Computed values

When a neutral Na vacancy (site 3 of 3) in monoclinic Na₃BiO₄ (space group No. 13) (32-atom supercell) is calculated with DFT (LDA), the computed largest Eg near the Fermi energy is 0.745 eV and the computed energy of the lowest unoccupied state relative to the highest occupied state is 0.101 eV. Experimentally, undoped Na3BiO4 (monoclinic, P2/c) has a band gap of 2.61 eV (powder).
When monoclinic In₂Ga₂AlSb₂As₃ (space group No. 8) is calculated with MACE-MPA-0 (machine-learned potential), the enthalpy of formation is -0.2 eV/atom.
We ran rev-vdW-DF2 on Ge incorporated on the Sb sublattice in rhombohedral GaAlSbBi (space group No. 160) (1-in-7 replacement) (remark: doubtful: it includes the strain energy of another functional's geometry) and found that its substitution energy is 0.5 eV.
We ran DFT (PBEsol) on orthorhombic ZrTiSi₂(100) (space group No. 31) (7.5 Å slab) (remark: doubtful: it includes the strain energy of another functional's geometry) and found that its surface energy per unit area is 2.1 J/m2.
When a neutral native F interstitial in rhombohedral LaAgF₄ (space group No. 166) (24-atom supercell) is calculated with DFT (PBEsol) (remark: doubtful), the computed largest Eg near the Fermi energy is 2.424 eV.
When monoclinic Ni₃In₂Sb₂ (space group No. 8) is calculated with MACE-MPA-0 (machine-learned potential) (remark: without LO-TO splitting), the ω_max(Γ) is 216 1/cm.
When the (11-20) surface of Li4Ag2PbBi (space group R3m) (11.8 Å film) is calculated with PBE+D3(BJ) (remark: doubtful: it includes the strain energy of another functional's geometry), the surface energy per unit area is 0.9 J/m2.
When trigonal Si₃GeO₈ (space group No. 143) is calculated with DFT (PBE), the density ρ is 2.373 g/cm^3, the average nearest-neighbor distance is 1.632 Å, the lattice constant a is 5.118 Å, the lattice constant c is 8.790 Å, the average nearest-neighbor distance around Si (CN = 4) is 1.625 Å and the average nearest-neighbor distance around Ge (CN = 4) is 1.748 Å.
When orthorhombic CaAg(100) (space group No. 63) (8.1 Å slab) is calculated with PET-OMAD-S (machine-learned potential), the surface energy per unit area is 0.7 J/m2.
When cubic ZnSe(110) (4.0 Å slab) is calculated with PBE+D4 (remark: doubtful: it includes the strain energy of another functional's geometry), the surface energy per unit area is 0.5 J/m2. Measurements on the (110) surface of ZnSe (F-43m) find a surface energy of 0.6 J/m² ((110) face, fracture energy, fracture experiments).
When the (110) surface of zinc-blende InSb (space group F-43m) (9.2 Å film) is calculated with DFT (PBE), the EA is 3.8 eV. As measured, it has an electron affinity of 4.59 eV (single crystal, (110) face, photoelectric threshold minus gap).
We ran PET-MAD-S 1.6 (machine-learned potential) on orthorhombic BaSrSi₁₂ (space group No. 38) and found that its enthalpy of formation is -0.1 eV/atom.
When the (110) surface of SiO2 (space group I-4) (12.5 Å film) is calculated with DFT (PBE), the computed energy gap is 3.8 eV. In the lab, bulk SiO2 (phase not stated) shows a band gap of 8.95 eV.
When a neutral Se-on-S antisite (site 3 of 4) in a sheet of HfSn2S4Se2 (27-atom cell, from the pure elements) is calculated with PET-OMat-S (machine-learned potential), the E_form is 0.2 eV.
We ran optB88-vdW on a two-dimensional (2D) nanosheet of trigonal ZrSSe (space group No. 156) (4 monolayers) (remark: doubtful) and found that its EA is 5.3 eV.
We ran WC on a two-dimensional (2D) nanosheet of monoclinic Zr₂S₂SeTe (space group No. 6) (2 monolayers) (remark: doubtful) and found that its average DOS within approximately ±0.2 eV of the Fermi level is 0.140 states/eV per atom.